Simulation summary

We ran MACE-MPA-0 (machine-learned potential) on Bi3SbO2S4 (space group Cm) (remark: doubtful: it relaxed to a cell whose proportions differ from the given one's by over 8%) and found that its Debye temperature from elastic constants is 182.9 K.

We ran r2SCAN+D3(BJ) on Ba3In2O6 (space group I4/mmm) and found that its calculated largest energy gap near the Fermi level is 1.380 eV and its calculated E_gap (HOMO-LUMO) is 1.380 eV. When it is measured, the band gap is 2.8 eV (tetragonal, powder).

When Pb substituting for Ga (site 2 of 4) in In2Ga4P5As (space group P3m1) (1 in 16) is calculated with r2SCAN+rVV10 (remark: doubtful: the moment doesn't fit the electron count, so bands are partly filled on this k-mesh), the net magnetic moment of the simulation cell (spin only) is 0.696 Bohr magnetons and the largest on-site spin moment is 0.077 Bohr magnetons.

When the point defect P_As in Al2As2Cs2O9 (space group P-1) (1 of 8 replaced) is calculated with HSE06, the substitutional energy is -4.0 eV.

We ran r²SCAN on AsHfPZr(11-20) surface (space group P-6m2) (thickness t = 9.2 Å) and found that its density of states N(E) averaged over approximately EF ± 0.2 eV is 0.426 states/eV per atom.

We ran LDA on GeHfO6Zn2 (space group R3) (remark: doubtful: it includes the strain energy of another functional's geometry) and found that its enthalpy of formation is -2.4 eV atom⁻¹.

When In substituting for Hg in HgGa2S2Se2 (space group C2) (1 in 5) is calculated with HSE06, the calculated largest energy gap near the Fermi level is 1.997 eV and the calculated E_gap (HOMO-LUMO) is 0.000 eV.

We ran MACE-MPA-0 (machine-learned potential) on MnTiV2 (space group Immm) and found that its isotropic shear modulus μ (Hill approximation) is 51.01 GPa, its Young's modulus (Voigt–Reuss–Hill average) is 139.1 GPa, its Hill-averaged Poisson ratio is 0.363, its polycrystalline longitudinal sound velocity is 6.124 km/s, its S-wave velocity of the polycrystalline material is 2.839 km/s and its Debye temperature from elastic constants is 400.5 K.

When the point defect V_Al× (site 2 of 4) in Al4Ga4N7P (space group Cm) (32-atom host supercell) is calculated with TASK (remark: doubtful: a label or description may not fit the structure that was computed), the net magnetic moment of the simulation cell (spin only) is 0.383 Bohr magnetons and the largest on-site spin moment is 0.237 Bohr magnetons.

When MgMnBi2S4Br2 (space group C2/m) is calculated with HSE06 (remark: not the ground state), the enthalpy of formation is -0.9 eV atom⁻¹.

We ran PBEsol on Ga substituting for Ge in ZrCuGe (space group I4/mmm) (10% Ga) and found that its density of states N(E) averaged over approximately EF ± 0.4 eV is 0.389 states/eV per atom.

We ran HSE06 on Si3Ti2V(0 1 0) surface (space group Amm2) (thickness t = 9.3 Å) and found that its density of states N(E) averaged over approximately EF ± 0.2 eV is 0.445 states/eV per atom.